First-principles data

Gd4GaSbS9 (space group Aea2) was studied in LAK, where its theoretical smallest valence-to-conduction band separation at the same k-point equals 2.81 eV. When it is measured, the band gap is 2.41 eV (orthorhombic).
Within HSE06, orthorhombic Ag$_8$SnSe$_6$ (r2SCAN-optimized structure) (remark: it relaxed far from the starting structure) is found to have a theoretical smallest valence-to-conduction band separation at the same k-point of 0.84 eV. In the lab, Ag8SnSe6 (Pmn21) shows a band gap of 0.82 eV.
CaWO4 (space group I41/a) (on the r2SCAN structure) was studied in LC-ωPBE, where its theoretical smallest valence-to-conduction band separation at the same k-point equals 11.39 eV.
Within an optimally tuned hybrid with spin-orbit coupling, LiZnP (space group F-43m) (on the r2SCAN structure) is found to have a theoretical smallest valence-to-conduction band separation at the same k-point of 2.64 eV.
Within G0W0@r²SCAN, BaPd(IO3)4 (space group P1) (on the r2SCAN structure) is found to have a theoretical smallest valence-to-conduction band separation at the same k-point of 4.17 eV. Experimentally, it has a band gap of 1.97 eV (UV-vis diffuse reflectance).
defect chalcopyrite ZnIn$_2$Te$_4$ was studied in PBEsol, where its theoretical smallest valence-to-conduction band separation at the same k-point equals 0.85 eV. Measurements on it find a smallest direct gap of 1.87 eV (reflectivity).
Bi$_3$O$_4$Cl (space group C2/c, #15) was studied in r²SCANh, where its theoretical smallest valence-to-conduction band separation at the same k-point equals 3.75 eV.
wurtz-kesterite Li$_2$ZnSnSe$_4$ (r2SCAN-optimized structure) was studied in r²SCAN with spin-orbit coupling, where its theoretical smallest valence-to-conduction band separation at the same k-point equals 1.97 eV. In the lab, Li2ZnSnSe4 (Pc) shows a band gap of 1.87 eV (monoclinic).